When HfTa3Te6 [Cm] is calculated with optB86b-vdW, the volume is 26.7 Å³/atom.
When lithium manganese nitride (Li5Mn2N4) [P-42m] is calculated with r²SCAN, the volume is 10.1 Å³/atom.
When Li2MgIn [Fm-3m] is calculated with r²SCAN, the volume is 18.6 Å³/atom.
When LiMn2Sb2 [P-3m1] is calculated with r²SCAN, the volume is 23.9 Å³/atom.
We ran r²SCAN on the Y-Co-Al compound YCoAl2 [Cmcm] and found that its volume is 17.6 Å³/atom.
We ran r²SCAN+U on Mn5Ga2O8 [I-4] and found that its volume is 13.3 Å³/atom.
When sodium cadmium oxide (Na2CdO2) [C2] is calculated with r²SCAN, the volume is 14.2 Å³/atom.
We ran r²SCAN on OsSbO4 [C2/c] and found that its volume is 12.5 Å³/atom.
We ran r²SCAN on molybdenum manganese silicide (MoMnSi) [Amm2] and found that its volume is 12.7 Å³/atom.
We ran r²SCAN on potassium tin iridium oxide (K2SnIrO6) [Fm-3m] and found that its volume is 12.6 Å³/atom.
When ferroelectric sodium nitrite is calculated with PBE, the volume is 14.1 Å³/atom. Measurements on NaNO2 (Imm2) find a volume of 13.00 Å³/atom (30 K, diffraction).
When LiWF4 [Cmmm] is calculated with r²SCAN+U, the volume is 12.1 Å³/atom.
When barium gadolinium thorium arsenide (Ba3Gd2Th5As10) [R-3m] is calculated with r²SCAN+rVV10, the volume is 29.2 Å³/atom.
We ran r²SCAN on Sr3Fe2O7 [I4/mmm] and found that its volume is 12.3 Å³/atom. Experimentally, Sr3Fe2O7 (P4/mmm) has a volume of 12.60 Å³/atom (diffraction).
We ran r²SCAN on the Ac-Ni-Sn compound AcNiSn2 [Cmcm] and found that its volume is 24.9 Å³/atom.
When cesium hexafluoroiodate(V) (CsIF6) [Cmcm] is calculated with PBE, the volume is 37.5 Å³/atom.
We ran r²SCAN on lithium molybdenum oxide (LiMo2O4) [P21/c] and found that its volume is 10.0 Å³/atom.
When Al3Sc2C3N [P63/mmc] is calculated with PBE, the volume is 11.7 Å³/atom.
We ran r²SCAN on tantalum dinitride (TaN2) [P21/c] and found that its volume is 10.1 Å³/atom.
We ran HSE06 on LuAP (LuAlO3) [R-3] and found that its volume is 11.3 Å³/atom.
When potassium zinc phosphide (K4ZnP2) [R-3m] is calculated with r²SCAN, the volume is 33.9 Å³/atom. In experiments on it, the volume is 34.53 Å³/atom (diffraction).
When thorium iron carbide (ThFeC) [P42/mmc] is calculated with r²SCAN, the volume is 17.4 Å³/atom.
We ran r²SCAN0 on cubic SrRbCl3 and found that its volume is 35.9 Å³/atom.
We ran r²SCAN+rVV10 on cesium rubidium gold iodide (CsRbAu2I6) [I-4m2] and found that its volume is 40.1 Å³/atom.
We ran r²SCAN+rVV10 on zero-dimensional perovskite SnCs4Br6 and found that its volume is 41.5 Å³/atom.
When rock-salt holmium monosulfide is calculated with r²SCAN, the volume is 20.4 Å³/atom. In experiments on it, the volume is 20.10 Å³/atom (diffraction).
We ran r²SCAN on Li2Mn2GaTe5 [P21] and found that its volume is 30.6 Å³/atom.
We ran r²SCAN on rubidium lithium aluminum oxide (RbLi4AlO4) [C2221] and found that its volume is 11.5 Å³/atom.
We ran r²SCAN on calcium platinum germanide (CaPtGe) [P213] and found that its volume is 22.4 Å³/atom. Experimentally, CaPtGe (Pnma) has a volume of 19.59 Å³/atom (diffraction).
We ran r²SCAN on Li2MgC2O6 [C2/m] and found that its volume is 9.7 Å³/atom.
We ran r²SCAN+U+rVV10 on potassium vanadium chloride (KVCl3) [P63/mmc] and found that its volume is 24.3 Å³/atom.
When BiCe4O4I [P4/mmm] is calculated with r²SCAN+rVV10, the volume is 21.6 Å³/atom.